{"compound": "AlSiCN", "space_group": "P3m1, No. 156", "system": "under 4 GPa pressure", "method": "HSE06", "calculated lowest direct band-gap energy E_dir [eV]": 5.593}
{"compound": "ordered CGe0.5Si2.5", "space_group": "Pmm2, No. 25", "method": "LAK", "remark": "doubtful: it includes the strain energy of another functional's geometry", "enthalpy of formation [eV/atom]": 0.22}
{"compound": "CdSnS2", "space_group": "C2/m, No. 12", "system": "constrained to the PbSnS2 lattice", "method": "r²SCAN", "⟨dNN⟩ [Å]": 2.777, "average distance from the Cd site to its 6 nearest neighbors [Å]": 2.898}
{"compound": "Ti2WAl3", "space_group": "Cmmm, No. 65", "method": "PBEsol", "DOS within ~0.2 eV of EF [states/eV per atom]": 0.664, "modulus of rigidity (Hill average) [GPa]": 70.66, "modulus of elasticity (Hill average) [GPa]": 182.0, "direction-averaged ωp [eV]": 4.411, "directionally averaged resistivity–mean free path product [10⁻¹⁶ Ω m²]": 11.09, "polycrystalline Poisson's ratio ν (Hill average)": 0.288}
{"compound": "ordered LiCl0.5Br0.5", "space_group": "P-4m2, No. 115", "system": "under 1 GPa pressure", "method": "vdW-DF3-opt2", "calculated band gap [eV]": 5.17}
{"compound": "Cd2Si2AsN3", "space_group": "C2, No. 5", "method": "PBEsol", "density [g/cc]": 5.828, "⟨dNN⟩ [Å]": 1.943, "unit-cell parameter a [Å]": 9.493, "unit cell dimension b [Å]": 4.978, "lattice parameter c [Å]": 5.396, "β (conventional cell) [°]": 117.2}
{"compound": "Sc3InGa2N6", "space_group": "P3m1, No. 156", "method": "HISS", "calculated band gap [eV]": 2.23}
{"compound": "Hf2CB", "space_group": "I41/amd, No. 141", "system": "constrained to the Hf2CN lattice", "method": "LAK", "DOS within ~0.2 eV of EF [states/eV per atom]": 0.292}
{"compound": "Pd2Si", "space_group": "Fm-3m", "method": "rev-vdW-DF2", "volume per atom [Å^3/atom]": 15.6, "experiment": "Pd2Si (P-62m): volume 13.94 Å³/atom (diffraction)"}
{"compound": "MgHf3C", "space_group": "Pm-3m, No. 221", "system": "constrained to the MgTi3C lattice", "method": "r2SCAN+SOC", "DOS within ~0.2 eV of EF [states/eV per atom]": 0.355}
{"compound": "V2MnFe", "space_group": "Fm-3m", "method": "PBEsol", "volume per atom [Å^3/atom]": 11.4}
{"compound": "molybdenum", "space_group": "Pm-3n, No. 223", "method": "PET-OMAD-S (machine-learned potential)", "modulus of rigidity (Hill average) [GPa]": 89.19, "modulus of elasticity (Hill average) [GPa]": 240.0, "elastic modulus C11 [GPa]": 437.6, "elastic modulus C12 [GPa]": 169.0, "elastic modulus C44 [GPa]": 67.42, "polycrystalline Poisson's ratio ν (Hill average)": 0.345, "experiment": "Mo (Im-3m): shear modulus 117 GPa (297 K), Young's modulus 329 GPa (fibre); Mo (phase not stated): Poisson's ratio 0.3 (180 K, Hill average from single-crystal stiffnesses)"}
{"compound": "D022 NbGa3", "system": "+1.6% strain along the [001] axis, no transverse cell relaxation", "method": "PBEsol+DMFT", "maximum dynamically screened moment of a d shell in the paramagnetic state [μB]": 0.070, "largest instantaneous d-shell magnetic moment [μB]": 1.715, "quasiparticle mass enhancement": 1.090}
{"compound": "Ti3NiPd2Ge3", "space_group": "Amm2, No. 38", "system": "under uniaxial strain of +4.5% in the [100] direction", "method": "r²SCAN", "frequency of the lowest Γ-point optical mode (negative values denote imaginary frequencies) [cm-1]": 80.57}
{"compound": "AsCu3", "space_group": "Pm-3m, No. 221", "system": "under 3 GPa pressure", "method": "HSE06", "remark": "doubtful", "Fermi velocity averaged over the Fermi surface [10⁵ m/s]": 11.10}
{"compound": "Ag5AlF8", "space_group": "C2/m", "method": "r²SCAN", "remark": "doubtful", "directionally averaged hole effective mass (harmonic mean) [mₑ]": 3.387}